Simulation summary

1. Na3OCl in Pm-3m, -1% biaxial strain in the (111) plane: PBEsol (remark: without LO-TO splitting) highest zone-center phonon frequency 421 cm-1
2. orthorhombic NbSn2ScO6 in No. 38: PBE (remark: without LO-TO splitting) highest zone-center phonon frequency 721 cm-1
3. Ba2CdHgTe4 in Pmn21: MACE-MPA-0 (machine-learned potential) (remark: without LO-TO splitting) highest zone-center phonon frequency 163 cm-1
4. rock-salt sodium fluoride: r2SCAN (remark: doubtful; without LO-TO splitting) highest zone-center phonon frequency 268 cm-1; vs observed: highest zone-centre phonon = 250.5 cm⁻¹
5. CuGaSeTe in I212121, +1% biaxial strain in the (001) plane: PET-MAD-S 1.6 (machine-learned potential) (remark: without LO-TO splitting) highest zone-center phonon frequency 217 cm-1
6. wurtzite aluminum phosphide in No. 186, +2% strain along the [1-100] axis, no transverse cell relaxation: BLYP (remark: without LO-TO splitting) highest zone-center phonon frequency 402 cm-1
7. tetragonal ZnNaAs in No. 129: PBEsol (remark: without LO-TO splitting) highest zone-center phonon frequency 226 cm-1
8. cubic AlCoMnNb in No. 216, -1% biaxial strain parallel to (001): r2SCAN (remark: without LO-TO splitting) highest zone-center phonon frequency 352 cm-1